- KScF4 (I-4m2): PET-MAD-S 1.6 (machine-learned potential) (remark: without LO-TO splitting) ω<sub>max</sub>(Γ) 581 cm^-1
- GeTe, 2D slab, biaxial strain ε<sub>∥</sub> = +2%: GGA-PBEsol (remark: without LO-TO splitting) ω<sub>max</sub>(Γ) 199 cm^-1
- half-Heusler NbCoSb (F-43m), +2.4% equibiaxial strain in (001): vdW-DF2 (remark: without LO-TO splitting) ω<sub>max</sub>(Γ) 189 cm^-1
- Ga2PAs (R3m), on the lattice of In2PAs: PET-OMat-S+D3(BJ) (machine-learned potential) (remark: without LO-TO splitting) ω<sub>max</sub>(Γ) 266 cm^-1
- Co<sub>4</sub>AgCu<sub>3</sub> (I4/mmm): SevenNet-l3i5 (machine-learned potential) (remark: without LO-TO splitting) ω<sub>max</sub>(Γ) 302 cm^-1
- 4H-ZnSe: GGA-PBEsol (remark: without LO-TO splitting) ω<sub>max</sub>(Γ) 237 cm^-1 [lab value: ZnSe (zinc blende, F-43m): highest zone-centre phonon 205 cm⁻¹ (powder, 300 K, Raman scattering)]
- Pb<sub>2</sub>ZrTiO<sub>6</sub> (P4/mmm): SevenNet-0 (machine-learned potential) (remark: without LO-TO splitting) ω<sub>max</sub>(Γ) 713 cm^-1
- ZrCd<sub>3</sub> (Pm-3m): PET-OMat-S (machine-learned potential) (remark: without LO-TO splitting) ω<sub>max</sub>(Γ) 157 cm^-1
- zinc-blende GaP (F-43m), +2% uniaxial strain along [110]: GGA-PBEsol (remark: without LO-TO splitting) ω<sub>max</sub>(Γ) 356 cm^-1 [lab value: unstrained GaP (zincblende, F-43m): highest zone-centre phonon 365 cm⁻¹ (quoted experimental phonon frequency)]
- RuSi (P2<sub>1</sub>3), cell parameters taken from CoSi: GGA-PBE (remark: without LO-TO splitting) ω<sub>max</sub>(Γ) 559 cm^-1
- Y<sub>4</sub>InN<sub>5</sub> (R-3m): PET-OMat-S (machine-learned potential) (remark: without LO-TO splitting) ω<sub>max</sub>(Γ) 551 cm^-1
- LiInO<sub>2</sub> (R-3m): GGA-PBEsol (remark: without LO-TO splitting) ω<sub>max</sub>(Γ) 485 cm^-1
- t-Te: r²SCAN (remark: doubtful: it relaxed to a cell whose proportions differ from the given one's by over 8%; without LO-TO splitting) ω<sub>max</sub>(Γ) 142 cm^-1 [lab value: highest zone-centre phonon 141.2 cm⁻¹ (powder, Raman)]
- Pb<sub>3</sub>Sn<sub>2</sub>ZnTe<sub>6</sub> (P4mm): PET-MAD-S 1.6 (machine-learned potential) (remark: without LO-TO splitting) ω<sub>max</sub>(Γ) 147 cm^-1
- hexagonal ReB<sub>2</sub>, uniaxial strain ∥ [1-100]: +1%: r²SCAN (remark: without LO-TO splitting) ω<sub>max</sub>(Γ) 796 cm^-1
- W2Mo2S5Se3 (P3m1), +3.6% biaxial strain in the (0001) plane, other dimensions held: GFN1-xTB (tight binding) (remark: doubtful: it relaxed to a cell whose proportions differ from the given one's by over 8%; without LO-TO splitting) ω<sub>max</sub>(Γ) 412 cm^-1
- MgTiO<sub>3</sub> (P4mm): GGA-PBEsol (remark: without LO-TO splitting) ω<sub>max</sub>(Γ) 809 cm^-1 [lab value: MgTiO3 (R-3): highest zone-centre phonon 714 cm⁻¹ (powder, 293 K, Raman spectroscopy)]
- InC (P6<sub>3</sub>/mmc): LDA (remark: without LO-TO splitting) ω<sub>max</sub>(Γ) 508 cm^-1
- Li<sub>4</sub>CuF<sub>5</sub> (I4/mmm): SevenNet-l3i5 (machine-learned potential) (remark: without LO-TO splitting) ω<sub>max</sub>(Γ) 476 cm^-1
- La<sub>2</sub>Si<sub>2</sub>O<sub>7</sub> (P2<sub>1</sub>/m): GGA-PBEsol (remark: without LO-TO splitting) ω<sub>max</sub>(Γ) 1001 cm^-1
- ZnHgSeTe (R3m): PBE+D3(BJ) (remark: without LO-TO splitting) ω<sub>max</sub>(Γ) 194 cm^-1
- VO2 (Fm-3m): GGA-PBE (remark: without LO-TO splitting) ω<sub>max</sub>(Γ) 546 cm^-1 [lab value: VO2 (low-temperature phase, P21/c): highest zone-centre phonon 710 cm⁻¹ (infrared-active, E perpendicular to a_m, infrared spectroscopy)]
- hexagonal La<sub>2</sub>O<sub>3</sub>, uniaxial strain ∥ [0001]: -2%: GGA-PBE (remark: without LO-TO splitting) ω<sub>max</sub>(Γ) 432 cm^-1 [lab value: unstrained La2O3 (P-3m1): highest zone-centre phonon 408 cm⁻¹ (single crystal, Raman spectroscopy)]
- CdBe<sub>4</sub>S<sub>3</sub>Se<sub>2</sub> (R3m): PET-MAD-S 1.6 (machine-learned potential) (remark: without LO-TO splitting) ω<sub>max</sub>(Γ) 644 cm^-1